Fe5Pt3 (I4/mmm) was studied in DFT (r2SCAN), where its magnetic moment equals 2.04 Bohr magnetons per atom. rhombohedral SnNbHfS6 (R3) was studied in r2SCAN+rVV10, where its compression modulus equals 36 GPa. Na6AsPS8 (Pm) (+2% uniaxial strain along [001]) was studied in DFT (r2SCAN), where its atomic volume equals 26.3 Å³ per atom. CuAl2S3I (Cm) (+4.5% uniaxial strain along [100]) was studied in DFT (PBEsol), where its atomic volume equals 22.3 Å³ per atom. tetragonal CdPb6S7 (I4/mmm) was studied in DFT (PBEsol), where its atomic volume equals 24.9 Å³ per atom. Within HSE06+D3(BJ), orthorhombic C4H6N2Te2Ge (Pmmn) is found to have a calculated minimum direct energy gap of 3.609 eV. tetragonal AlPt4Mg3 (I4/mmm) was studied in hybrid DFT (HSE06), where its calculated VBM–CBM gap equals 0.00 eV. trigonal Ti2TaO6 (P312) was studied in DFT (r2SCAN), where its near-Fermi-level density of states (DOS, window half-width ≈ 0.2 eV) equals 0.435 states/eV per atom, its degree of spin polarisation around EF equals 92.63 % and its maximum site-projected spin moment equals 0.501 μ_B. tetragonal In5P4Sb (I-4m2) (+0.75% uniaxial strain along [001]) was studied in GFN1-xTB (tight binding), where its atomic volume equals 28.0 Å³ per atom. Within HSE12s+SOC, hexagonal Ag2Sr2PSb (P-6m2) (+4.5% biaxial strain in the (10-10) plane) is found to have an atomic volume of 27.9 Å³ per atom. Within PET-OMAD-S (machine-learned potential), orthorhombic SnCoCuAg (Pmmm) (+1.5% shear strain between [010] and [100]) is found to have a lowest zone-centre optic mode frequency (negative when imaginary) of 85.87 cm^-1. Within DFT-LDA, Na4C4P3N (Pmm2) (remark: doubtful: it includes the strain energy of another functional's geometry) is found to have a ΔEf of 0.56 eV atom⁻¹. rhombohedral Cd3Pd4 (R-3) was studied in DFT (PBEsol) (remark: doubtful: the cell is unstable against strain in DFT), where its elastic stiffness constant C11 equals 223.6 GPa, its elastic stiffness constant C12 equals 119.7 GPa, its elastic stiffness constant C13 equals 89.30 GPa, its elastic stiffness constant C33 equals 256.0 GPa and its elastic stiffness constant C44 equals 18.08 GPa. Within DFT-LDA, trigonal ZnCdS2 (P3m1) (-2% biaxial strain in the (0001) plane) is found to have an atomic volume of 20.9 Å³ per atom. Within revTPSS, orthorhombic Pt2Mo (Immm) (at 8 GPa) is found to have a near-Fermi-level density of states (DOS, window half-width ≈ 0.2 eV) of 0.588 states/eV per atom and an average band velocity magnitude at EF of 5.527 10⁵ m/s. tetragonal Ni4PtCo2Mn (P4/mmm) was studied in DFT-LDA, where its atomic volume equals 10.8 Å³ per atom. Within DFT-LDA, monoclinic GaNaAs (C2/m) is found to have an atomic volume of 20.9 Å³ per atom. Within DFT (r2SCAN), a sheet of Ge2S3Te (+0.8% biaxial strain in its plane) is found to have a near-Fermi-level density of states (DOS, window half-width ≈ 0.2 eV) of 0.204 states/eV per atom and an avg. in-plane σ2D (tension > 0) of 0.854 N/m. Cd8Se5STe2 (F222) was studied in DFT (PBEsol), where its near-Fermi-level density of states (DOS, window half-width ≈ 0.4 eV) equals 0.319 states/eV per atom. As measured, MgO (Fm-3m) at ambient pressure has a band gap of 7.8 eV. Within TPSS, cubic magnesium monoxide (MgO) (Pm-3m) (at 16 GPa) is found to have a calculated VBM–CBM gap of 3.37 eV. hexagonal Laves phase Mn2Co3Ge (P63/mmc) was studied in HSE12s, where its magnetic moment equals 2.52 Bohr magnetons per atom. Within BEEF-vdW, cubic Ni7LaO12 (Im-3) (at 6 GPa) is found to have a magnetic moment of 0.23 Bohr magnetons per atom. Within DD-RSH-CAM, rhombohedral Ag3Rb2CsAs2 (R-3m) (-4.5% biaxial strain in the (0001) plane, other dimensions held) is found to have a calculated VBM–CBM gap of 2.03 eV. Within HSE03, tetragonal CoFeNi2 (I-4m2) is found to have a calculated VBM–CBM gap of 0.00 eV.